First-principles data

formula, space group, case, method, remark, result, observed
ZnCd₂MgSO₃, Pm, uniaxially strained by -0.8% along [010], HSE12s, -, calculated VBM–CBM gap 1.8 eV, -
PtTa₅, Cmmm, -, PET-OMat-S (machine-learned potential), -, lowest zone-center optical phonon frequency (negative if imaginary) 88.23 cm-1, -
PtSn₂Se₆, P3̄m1, -, r²SCAN, -, calculated lowest direct bandgap 1.257 eV, -
HgSiSe, Pmn2₁, -, PBEsol, without LO-TO splitting, highest Γ-point phonon frequency 275 cm-1, -
ordered Sr₂Zn₀.₅Cd₀.₅PAs, Pm, -, r2SCANh, -, calculated VBM–CBM gap 1.2 eV, -
ordered LuTe₀.₅S₀.₅, R3m, -, r²SCAN, -, volume per atom 23 A^3/atom, -
TaRhNi4, F-43m, -0.75% biaxial strain in the (001) plane, PBEsol, -, volume per atom 12 A^3/atom, -
Cu2Ga2SeTe3, C2, -, r2SCAN+SOC, -, formation enthalpy -0.4 eV atom⁻¹, -
Al₉WNbTi, Fmm2, -, PBEsol, -, DOS within ~0.4 eV of EF 0.237 states/eV per atom; VRH shear modulus G 107.2 GPa; Hill Young's modulus EH 253.9 GPa; Poisson's ratio νH in the Hill approximation 0.184; polycrystalline longitudinal sound velocity 7.337 km s⁻¹; S-wave velocity of the polycrystalline material 4.565 km s⁻¹, -
Ga2TeSe, P-6m2, -, HSE06+D3, -, calculated VBM–CBM gap 1.0 eV, "GaTe0.5Se0.5 (alloy, monoclinic, C2/m): band gap 1.8 eV (nanostructure, photoluminescence)"
Cu₂MgGeTe₄, I4̄2m, -, LMBJ, -, direction-averaged hole mass mh (harmonic mean) 0.236 m0, -
Lu₃MgO, Pm3̄m, +3% (111) biaxial strain, r²SCAN, -, a-axis length 4.762 Å; ρ_calc 8.704 g cm⁻³; avg. NN distance rNN 2.569 Å; shortest center-to-vertex distance in the Lu coordination polyhedron 2.381 Å; maximum distance from Lu to its first-shell neighbors 2.381 Å; out-of-plane strain normal to (111) -1.282 %, -
MoBaSbO₆, P312, -, PBEsol, -, lowest zone-center optical phonon frequency (negative if imaginary) 82.42 cm-1, -
BaWF6, Fm-3m, -1% uniaxial strain along [001], PBEsol, -, volume per atom 23 A^3/atom, -
Cu₅RhPt₂, I4/mmm, -, PBEsol, -, ρph(300 K) in the ab plane 11.36 μΩ cm; phonon-limited electrical resistivity ρc at 300 K 9.103 μΩ cm; electron-phonon coupling constant λ 0.262; electron mean free path (EMFP) at 300 K 8.748 nm, -
platinum, Fm3̄m, +1.5% (111) biaxial strain, PBEsol, -, "DOS within ~0.2 eV of EF 1.768 states/eV per atom; average electron speed at the Fermi level 4.290 10⁵ m/s; Drude ħω_p (rms average over x, y and z) 8.895 eV; intraband plasma frequency ωp (E ∥ ab) 8.666 eV; Drude plasma energy ħω_p along the c axis 9.337 eV; orientation-averaged ρλ product 3.552 10⁻¹⁶ Ω m²", "unstrained Pt (Fm-3m): plasma energy 5.15 eV (Drude fit by eye to infrared optical constants); unstrained Pt (fcc, Fm-3m): plasma energy 5.15 eV (optical)"